Computed values

Ta3NbIr4 in I4/mmm
functional: PBE
volume: 16.1 Å³/atom

tetragonal intermetallic Ni$_{3}$Ru$_{4}$ in I4/mmm, no. 139
functional: MACE-MPA-0 (machine-learned potential)
volume: 12.8 Å³/atom

trigonal Pb$_{3}$S$_{2}$Se in P$\bar{3}$m1, no. 164
functional: PBEsol
remark: without LO-TO splitting
top optical phonon: 228 cm-1

tetragonal intermetallic Fe$_{4}$CoNi$_{3}$ in I4/mmm, no. 139, uniaxial strain ε = +3% along [001]
functional: MEAM (force field)
volume: 11.6 Å³/atom

TaP in P-6m2
functional: PBEsol
density of states at the Fermi level: 0.141 states/eV per atom

SrTiO3 in P63/mmc
functional: PBE0
calculated band gap: 4.02 eV
expt.: SrTiO3 (perovskite): band gap = 3.2 eV (indirect, approximate)

tetragonal NbNO in I4$_{1}$md, no. 109
functional: PBEsol
volume: 13.0 Å³/atom
expt.: NbNO (P21/c): volume = 10.65 Å³/atom (diffraction)

orthorhombic InB$_{2}$N$_{3}$ in Fmm2, no. 42
functional: LDA
volume: 10.5 Å³/atom